Computed values

Formula & Symmetry & Case & Functional & Remark & Result & lab value \\
\hline
hexagonal GeSb4Te7 & P-3m1 & +1% biaxial strain in the (0001) plane & PBE0@PBE & doubtful: the step to a band edge, which was taken from another method's bands, may not hold here & calculated smallest valence-to-conduction band gap at the same k-point 0.672 eV & - \\
WMoSe4 & Pmmn & -3% uniaxial strain along [001] & PBE+D3(BJ) & - & calculated E_gap 0.82 eV & Mo0.5W0.5Se2 (monolayer, P63/mmc): optical gap = 1.63 eV (monolayer, 12 K, photoluminescence) \\
SrAg2Si2 & I4/mmm & - & r²SCAN+D4 & doubtful: it includes the strain energy of another functional's geometry & formation energy from the elements -0.31 eV per atom & - \\
LiFeVF6 & P4_2nm & - & PBE+U & - & largest atomic spin magnetic moment 3.790 μ_B & - \\
layered LiMoO2 & R-3m & - & GGA-PBEsol & - & volume 8.8 Å^3/atom & - \\
ordered In0.5Ga0.5Se & R3m & - & PBE+D3 & - & minimum optical phonon frequency ω_min at the Γ point (imaginary modes negative) 46.95 1/cm & - \\
TaMoSe4 & - & two-dimensional (2D) nanosheet & GGA-PBEsol & - & density of states within about 0.2 eV of the Fermi energy 0.596 states/eV per atom & - \\
AlScInN3 & P3m1 & - & GW (G0W0@PBE) & - & calculated E_gap 2.75 eV & - \\
Co2CuAl & P4/mmm & - & LDA & - & density of states within about 0.2 eV of the Fermi energy 1.264 states/eV per atom; ⟨v_F⟩ 1.858 10⁵ m/s; spin polarization near the Fermi level -69.81 %; largest atomic spin magnetic moment 0.566 μ_B & - \\
ordered Hf0.6Zr0.4N & R-3m & (0001) plane strained biaxially by +2% & GGA-PBE & - & perpendicular strain ε_⊥ along the (0001) normal -1.652 % & - \\
Y3GaP4 & Pm-3m & - & PET-MAD-S 1.6 (machine-learned potential) & - & volume 22.2 Å^3/atom & - \\
ZnAl2S4 (zinc thioaluminate) & I-4 & - & PBE+D3 & - & calculated smallest valence-to-conduction band gap at the same k-point 3.292 eV & - \\
ordered PtTe0.5Se1.5 & P2/m & (001) plane strained biaxially by +1% & LDA & doubtful & density of states within about 0.4 eV of the Fermi energy 0.292 states/eV per atom & - \\
BaTiO3 & Amm2 & +2.4% biaxial strain in the (001) plane, other dimensions held & GGA-PBEsol & - & orientationally averaged effective hole mass (harmonic average) 1.237 m₀; strain energy 15.22 meV per atom; mean biaxial stress (tension positive) 7.728 GPa & - \\
Ti6BSi2 & P-62m & (0001) plane strained biaxially by +0.8% & GGA-PBEsol & - & volume 14.4 Å^3/atom & unstrained Ti6BSi2 (P-62m): volume = 14.86 Å³/atom (diffraction) \\
CuIn3 & C2/m & - & MACE-MPA-0 (machine-learned potential) & - & volume 22.9 Å^3/atom & - \\
MnVAs2 & P-3m1 & - & SevenNet-0 (machine-learned potential) & - & elastic stiffness coefficient c44 55.30 GPa; isotropic Poisson ratio (VRH) 0.355; longitudinal sound velocity v_l (polycrystalline) 4.279 km/s; polycrystalline shear wave velocity 2.030 km/s; Debye temperature derived from elastic moduli 269.2 K & - \\
ordered GaSe0.75S0.25 & P3m1 & +2.4% [11-20]/[0001] shear strain & rev-vdW-DF2 & - & calculated smallest valence-to-conduction band gap at the same k-point 0.724 eV & - \\
ordered Sc0.25Ga0.5Al0.25N & P3m1 & - & HSE & - & calculated E_gap 3.55 eV & - \\
WNi & P4/mmm & - & GGA-PBEsol & - & density of states within about 0.2 eV of the Fermi energy 0.906 states/eV per atom; ⟨v_F⟩ 3.986 10⁵ m/s; G_VRH 116.0 GPa; E_Hill 306.4 GPa; elastic stiffness coefficient c11 524.6 GPa; elastic stiffness coefficient c12 139.4 GPa & - \\
Zr2PdNi & P4/mmm & - & GGA-PBE & - & density of states within about 0.2 eV of the Fermi energy 1.192 states/eV per atom; ⟨v_F⟩ 3.510 10⁵ m/s & - \\
BSbO4 & P3_121 & - & SevenNet-0 (machine-learned potential) & - & formation energy from the elements -1.65 eV per atom & - \\
Zn2AsBr & P2 & - & PET-MAD-S 1.6+D3(BJ) (machine-learned potential) & - & minimum optical phonon frequency ω_min at the Γ point (imaginary modes negative) -33.17 1/cm & - \\
Zn2InAl3O8 & Cm & -1% uniaxial strain along [100] & MACE-MPA-0 (machine-learned potential) & - & strain energy 0.820 meV per atom; axial stress under uniaxial loading (tensile positive) -2.422 GPa & - \\